First-principles data

PET-OMat-S (machine-learned potential) run on rhombohedral As₂B₅N₃ (R3m) finished: GH = 97.11 GPa, aggregate Young's modulus Y (VRH) = 249.2 GPa, second-order elastic constant C11 = 259.0 GPa, second-order elastic constant C12 = 124.5 GPa, second-order elastic constant C13 = 134.2 GPa, second-order elastic constant C33 = 490.4 GPa
DFT (PBE) run on CrSi2 (I4/mmm) finished: a = 3.087 Å, length of lattice vector c = 7.540 Å, ρ = 5.000 g/cc, mean NN distance = 2.476 Å, shortest interatomic distance = 2.461 Å; vs experiment: CrSi2 (hexagonal, P6222): density = 4980 kg/m³
RPBE run on MoC, (10-10) film, about 8 Å thick, with As for the outermost C finished: electronic DOS in a window of about ±0.2 eV centered on the Fermi energy = 0.721 states/eV per atom
PBE+D3(BJ) run on monoclinic MoSe₃TeW (C2/m) finished: calculated Eg (direct) = 1.014 eV
RPBE run on tetragonal As₂CaPd₂ (I4/mmm) finished: electronic DOS in a window of about ±0.2 eV centered on the Fermi energy = 0.392 states/eV per atom
DFT (PBEsol) run on Sc2GaN3 (P-3m1), (10-10) surface, 5.4 Å film finished: valence band maximum below the vacuum level = 5.2 eV
DFT (PBE) run on hexagonal C₂SiTa (P6₃mc), P_C (next to 3 Si and 1 Ta), 1 in 16 finished: a = 3.237 Å, length of lattice vector c = 11.28 Å, mean distance between the dopant and its 4 nearest neighbours = 2.271 Å, change in average atomic volume = 2.881 %
DFT (r2SCAN) run on trigonal tin dioxide (SnO₂) (P3₁21) finished: calculated Eg (direct) = 2.430 eV; vs experiment: SnO2 (rutile, P42/mnm): band gap = 3.8 eV (powder, UV-vis-NIR diffuse reflectance)
DFT-LDA run on monoclinic Bi₂Sb₂Se₃Te₃(010) slab (Cm), 6.3 Å film finished: valence band maximum below the vacuum level = 5.0 eV
DFT (PBEsol) run on CoCu (P-3m1), (10-10) surface, 6.5 Å film finished: work function Φ = 4.8 eV
SevenNet-l3i5 (machine-learned potential) run on monoclinic Nb₂O₈TiV (Cm) finished: cell volume per atom = 14 Å³/atom
HSE06@PBE run on rutile HfO2 (P42/mnm), (001) surface, 6.4 Å film finished: calculated Eg (direct) = 5.877 eV; vs experiment: bulk HfO2 (phase not stated): smallest direct gap = 5.9 eV
DFT (r2SCAN) run on cubic tin telluride(001) slab, 18.9 Å film (remark: doubtful: it includes the strain energy of another functional's geometry) finished: surface energy σ = 0.2 J/m2
MACE-MPA-0 (machine-learned potential) run on tetragonal zinc tin antimonide (ZnSnSb₂) (P-4m2), (001)-oriented surface, 4.7 Å film finished: surface energy σ = 0.1 J/m2
DFT-LDA run on cubic gallium nitride(110) slab, 6.4 Å film finished: electron affinity = 4.3 eV; vs experiment: GaN (P63mc): electron affinity = 4.11 eV
SevenNet-0 (machine-learned potential) run on Sn3GeSi2N8 (Pm), neutral N vacancy (site 6 of 8), 28-atom cell, from the pure elements finished: formation enthalpy = 0.5 eV
DFT (PBEsol) run on rock-salt vanadium carbide (Fm-3m) finished: electronic DOS in a window of about ±0.2 eV centered on the Fermi energy = 0.551 states/eV per atom, ⟨vF⟩ = 4.747 10⁵ m/s
DFT (PBEsol) run on Mg2ZnSTe2 (P3m1), neutral O interstitial, 24-atom cell, from the pure elements (remark: doubtful: it includes the strain energy of another functional's geometry) finished: formation enthalpy = -2.4 eV
DFT-LDA run on Pt4Tl2Bi3I3 (Cm), sheet, 1 layer (remark: doubtful) finished: electron affinity = 3.8 eV
DFT (PBEsol) run on SnGe2SeTe2 (Cm), (010) surface, 6.3 Å film finished: surface energy σ = 0.4 J/m2
DFT (PBEsol) run on orthorhombic IrNiSi₂ (Pmm2) finished: bulk modulus K = 221 GPa
PBE+D3(BJ) run on CuGaI4 (C2/m), sheet, 2 layers finished: cleavage energy = 0.3 J/m2
PET-MAD-S 1.6 (machine-learned potential) run on KNaGeF6 (F-43m) finished: cell volume per atom = 15 Å³/atom
MACE-MPA-0+D3(BJ) (machine-learned potential) run on tetragonal B₂NbO₈Ta (I-4m2) finished: cell volume per atom = 9 Å³/atom